Computed values

PET-OMat-S (machine-learned potential) gives HfZrWMo₃ (#160) (remark: without LO-TO splitting) an ω_max(Γ) of 323 1/cm.
PBE gives LaLuAl2O6 (Pmma) (-2.4% biaxial strain in the (010) plane) (remark: doubtful) a hole effective mass (harmonic mean over directions) of 1.429 m₀.
r²SCAN+D3(BJ) gives MgSn₅O₆ (#99) (under biaxial strain of +1.6% in the (001) plane) a strain perpendicular to the (001) plane of -1.496 %.
LDA gives Rh₂Ni (#164) a net spin moment of 0.09 μB/atom.
PET-OMat-S (machine-learned potential) predicts that ScVAlC (#187) (uniaxial [112̄0] strain of -3%, laterally clamped) has a strain energy Es of 8.665 meV per atom and a uniaxial stress (tension positive) of -6.544 GPa.
LDA gives Ge4SSe3 (Cm) an average electron effective mass of 0.22 m₀.
SCAN predicts that MoFeSn (#194) (remark: doubtful: it includes the strain energy of another functional's geometry) has an E_f of 0.24 eV atom⁻¹.
PW91 predicts that TaNbCo6 (P-6m2) has a density of states N(E) averaged over approximately EF ± 0.2 eV of 0.975 states/eV per atom.
PBEsol gives Ti8CN3 (C222) a volume per atom of 12.5 A^3/atom.
PBEsol predicts that ordered Mg₀.₂Zn₀.₈O (#119) (-0.75% [001] uniaxial strain) has a strain energy Es of 0.156 meV per atom.
PBEsol gives L11 NiCu (#166) a density of states N(E) averaged over approximately EF ± 0.2 eV of 0.871 states/eV per atom and a Fermi velocity averaged over the Fermi surface of 3.460 10⁵ m/s.
revPBE+SOC predicts that a two-dimensional (2D) nanosheet of Sb₂Te₃ (biaxial in-plane strain ε = +2%) has a calculated direct gap Eg,dir of 0.725 eV.
PBE predicts that a two-dimensional (2D) nanosheet of CrTe₂ (+0.8% uniaxial strain along the shortest lattice vector) has an electron work function of 5.05 eV.
PBE predicts that W₃PtS₂Se₆ (#156) (remark: doubtful: it includes the strain energy of another functional's geometry) has an E_f of -0.41 eV atom⁻¹.
PW91 predicts that rock-salt HfC (under biaxial strain of -1% in the (001) plane) has a density of states N(E) averaged over approximately EF ± 0.2 eV of 0.141 states/eV per atom, a strain energy Es of 4.643 meV per atom and an average in-plane stress (tensile positive) of -6.027 GPa.
GFN1-xTB (tight binding) predicts that Pd (Fm-3m) has a volume per atom of 15.8 A^3/atom. As measured, it has a volume of 14.75 Å³/atom (diffraction).
PBE predicts that wurtzite CdSe has a single-crystal elastic constant C13 of 30.66 GPa, a single-crystal elastic constant C33 of 73.49 GPa, a single-crystal elastic constant C44 of 12.68 GPa, an isotropic Poisson ratio (VRH) of 0.352, an isotropic aggregate VP of 3.466 km s⁻¹ and a transverse acoustic velocity vT in polycrystalline form of 1.658 km s⁻¹. As measured, it has a C13 of 39.3 GPa (hexagonal, single crystal, constant electric field), a C33 of 84.3 GPa (hexagonal, single crystal, 298 K), a C44 of 13.15 GPa (single crystal, 300 K), a Poisson's ratio of 0.37, a longitudinal speed of sound of 3.86 km/s (single crystal, 300 K, piezoelectrically active mode) and a transverse speed of sound of 1.54 km/s (300 K).
PBE+D3(BJ) gives In2GeSiO7 (Cm) (-1.5% uniaxial strain along [100]) (remark: doubtful) a hole effective mass (harmonic mean over directions) of 2.125 m₀.
LDA gives a sheet of CoCl2 a net spin moment of 1.01 μB/atom.
PET-OMat-S (machine-learned potential) predicts that LaPdCu4 (R3m) has a single-crystal elastic constant C44 of 34.88 GPa.
r2SCAN predicts that In2GaP2Bi (P3m1) (-0.5% biaxial strain in the (0001) plane) has an a of 4.254 angstrom, a c-axis lattice parameter of 10.50 angstrom, a ρ of 5.755 g/cm³, a mean nearest-neighbour (NN) spacing of 2.517 angstrom, a d_min(In–first shell) of 2.567 angstrom and a maximum first-shell bond length around indium of 2.907 angstrom.
r2SCAN predicts that GdFeO3-type SrRuO₃ (under biaxial strain of -2.4% in the (100) plane) has a maximum first-shell bond length around ruthenium of 2.006 angstrom and a strain perpendicular to the (100) plane of 3.360 %.
PBEsol gives Na₂PO₈Cl (#143) an E_f of -1.05 eV atom⁻¹.
PBE0@PBE gives LiZnNbO₄ (#91) (under biaxial strain of +1% in the (100) plane) a calculated Eg of 5.65 eV.
PBE gives Mg₂Sn₂STe₃ (#47) (under biaxial strain of +1.5% in the (001) plane) a density of states N(E) averaged over approximately EF ± 0.2 eV of 0.096 states/eV per atom.
PET-OMAD-S (machine-learned potential) gives CsCl-type CsBr (#221) a volume per atom of 38.1 A^3/atom.
MACE-MPA-0 (machine-learned potential) gives Cs₂CdSnBr₅Cl (#38) (remark: without LO-TO splitting) an ω_max(Γ) of 194 1/cm.
rev-vdW-DF2 gives Mo2SSe3 (P-6m2) (remark: doubtful: it includes the strain energy of another functional's geometry) an E_f of -0.71 eV atom⁻¹.
revPBE predicts that PbHgS₂ (#160) has a calculated direct gap Eg,dir of 1.147 eV.
LDA predicts that a two-dimensional (2D) nanosheet of ScSbSe₂Te (biaxial in-plane strain ε = +2%) has a mean nearest-neighbour (NN) spacing of 2.778 angstrom, a thickness between the outermost atoms of 6.527 angstrom, a d_min(Sc–first shell) of 2.789 angstrom and a maximum first-shell bond length around scandium of 2.813 angstrom.
rigid-ion Morse (force field) gives ilmenite-type ZnSnO₃ (under biaxial strain of +1% in the (0001) plane) (remark: without LO-TO splitting) an ω_max(Γ) of 745 1/cm.
PBE gives ordered TiSi₀.₅Ge₀.₅ (#47) (under biaxial strain of +3% in the (001) plane, other dimensions fixed) a density of states N(E) averaged over approximately EF ± 0.2 eV of 0.625 states/eV per atom, a Fermi velocity averaged over the Fermi surface of 3.577 10⁵ m/s, a strain energy Es of 25.89 meV per atom and an average in-plane stress (tensile positive) of 8.349 GPa.